Formula  Space group  Case  Theory  Remark  Result  experiment
Fe2Co2Si  R-3m  -  DFT-LDA  -  heat of formation -0.32 eV atom⁻¹  -
Ag4Ge  P4/nbm  -  PBEsol+SOC  doubtful  DOS within ~0.2 eV of EF 0.310 states/eV per atom  -
Cr4Al3  I4/mmm  +1.6% biaxial strain in the (001) plane, other dimensions held  DFT (r2SCAN)  doubtful  net magnetization 0.15 μB per atom  -
Fe8Co4SnGe3  P-43m  -  HISS  -  DOS within ~0.4 eV of EF 0.385 states/eV per atom; spin polarization near EF -50.90 %; highest spin magnetic moment among all atomic sites 3.176 Bohr magnetons  -
K2ZrI4Br2  I4/m, #87  -  DFT (r2SCAN)  -  V/N 40.4 A^3/atom  -
HgGa4As4Se  R3m, #160  ε_[1-100] = +3.6%, uniaxial  DFT (PBEsol)  -  V/N 24.2 A^3/atom  -
Ni8Al2P  Immm, #71  uniaxial strain ∥ [100]: +2.4%, transverse dimensions constant  MACE-MPA-0 (machine-learned potential)  -  energy difference ΔE with respect to the unstrained lattice 5.870 meV/atom; stress along the uniaxial loading direction (positive for tension) 6.584 GPa  -
Ba4TiRu3O12  R-3m  -  DFT (r2SCAN)  -  heat of formation -2.44 eV atom⁻¹  -
Cu6Fe2GeS8  P-4m2, #115  -  MACE-MPA-0 (machine-learned potential)  not the ground state; without LO-TO splitting  highest-frequency Γ mode without LO–TO splitting 348 cm-1  -
HfNiGa  P-62m, #189  ε_biax = -1.5% in the (0001) plane  DFT (PBEsol)  -  V/N 14.9 A^3/atom  -
Y3CuS6  P-1  -  MACE-MPA-0 (machine-learned potential)  -  shear modulus (VRH average) 21.43 GPa; Hill-averaged Young's modulus 57.58 GPa; Poisson's ratio from the Hill-averaged bulk and shear moduli 0.343; longitudinal wave velocity of the polycrystalline aggregate 4.829 km s⁻¹; S-wave velocity of the polycrystalline material 2.360 km s⁻¹; Debye temperature derived from elastic moduli 279.3 K  -
Pd3Sn  Fm-3m, #225  -  WC  -  DOS within ~0.2 eV of EF 0.425 states/eV per atom; Fermi velocity averaged over the Fermi surface 8.223 10⁵ m/s  -
W2Pt3  I4/mmm  -  DFT (r2SCAN)  -  DOS within ~0.2 eV of EF 0.727 states/eV per atom  -
beta-SnSe  -  -  rev-vdW-DF2  -  shear modulus (VRH average) 19.11 GPa; Hill-averaged Young's modulus 48.66 GPa; relative energy vs. the Pnma polymorph 4.59 meV/atom; Poisson's ratio from the Hill-averaged bulk and shear moduli 0.273  SnSe (α, Pnma): shear modulus = 16 GPa, Young's modulus = 39 GPa, Poisson's ratio = 0.22
Pb3SnS3Te  Amm2, #38  -  PET-OMAD-S (machine-learned potential)  -  V/N 27.1 A^3/atom  -
Ti3Mn8Al  P3m1, #156  -  MACE-MPA-0 (machine-learned potential)  -  bulk modulus 176 GPa  -
γ-glycine (C2H5NO2)  P31  at 2 GPa  HSE06+D3  -  V/N 7.2 A^3/atom  C2H5NO2 (P32) at ambient pressure: volume = 7.79 Å³/atom (173 K, diffraction)
Au4Sn3Sb  I4/mmm, #139  -  DFT (PBEsol)  -  heat of formation -0.13 eV atom⁻¹  -
Ga7AlTeSe7  P3m1, #156  ε_[1-100] = -0.5%, uniaxial  HSE06+D3  -  V/N 25.8 A^3/atom  -
Cd4SiGe3N8  P-4  -  hybrid DFT (HSE06)  -  computed E_gap 2.36 eV  -
ScNiGa  P-62m, #189  -  BEEF-vdW  -  DOS within ~0.2 eV of EF 0.775 states/eV per atom  -
Hf2Zr3N4  P-3m1, #164  P = 12 GPa  DFT (PBEsol)  doubtful  DOS within ~0.2 eV of EF 0.451 states/eV per atom  -
ordered Cd0.25Mg0.75Te  Pmm2, #25  -  DFT (r2SCAN)  -  V/N 34.1 A^3/atom  -
ZnTiCl6  Fm-3m, #225  -  hybrid DFT (HSE06)  -  computed E_gap 2.86 eV  -